First-principles data

Experimentally, ZnSnO3 (R-3) has an optical gap of 3.7 eV (at an unstated temperature, by optical absorption). At the r2SCAN0 level, ilmenite-type ZnSnO3 in R-3, #148 shows a calculated largest spacing between adjacent energy levels near the Fermi level of 4.743 eV and a calculated occupied-unoccupied gap of 4.743 eV.